Computed values

LaAg [Pm-3m] by revPBE => average volume per atom 28.5 Å³ per atom; vs experiment: volume = 26.58 Å³/atom (diffraction)
SrCoOS [Pmmm], at 6 GPa by PET-OMat-S (machine-learned potential) (remark: doubtful: it relaxed to a cell whose proportions differ from the given one's by over 8%) => average volume per atom 17.4 Å³ per atom
Zn2SSe [P4/mmm] by PBEsol => average volume per atom 17.1 Å³ per atom
HgCd4Te5 [I-4, No. 82] by r²SCAN => average volume per atom 35.3 Å³ per atom
CsRbIn2BrCl5 [Imm2, No. 44] by PBEsol => average volume per atom 33.1 Å³ per atom
Hf3V2Sn3 [P63/mcm] by PBE => average volume per atom 19.7 Å³ per atom
GaAl4Sb5 [R3m, No. 160], +1.5% biaxial strain in the (0001) plane by LDA => average volume per atom 28.9 Å³ per atom
Mg2SiO4 [Fd-3m] by PBEsol => average volume per atom 9.5 Å³ per atom; vs experiment: volume = 9.36 Å³/atom (diffraction)
BiTe [P-3m1] by LDA => average volume per atom 33.2 Å³ per atom; vs experiment: volume = 33.89 Å³/atom (diffraction)
Sn2SiGe3 [P3m1, No. 156], +1.5% biaxial strain in the (0001) plane by PBEsol => average volume per atom 26.7 Å³ per atom
Mg2ZnO3 [P-3m1, No. 164] by LDA => average volume per atom 9.3 Å³ per atom
B2 AuZn [Pm-3m, No. 221] by PET-MAD-S 1.6 (machine-learned potential) => average volume per atom 15.6 Å³ per atom; vs experiment: volume = 15.58 Å³/atom (diffraction)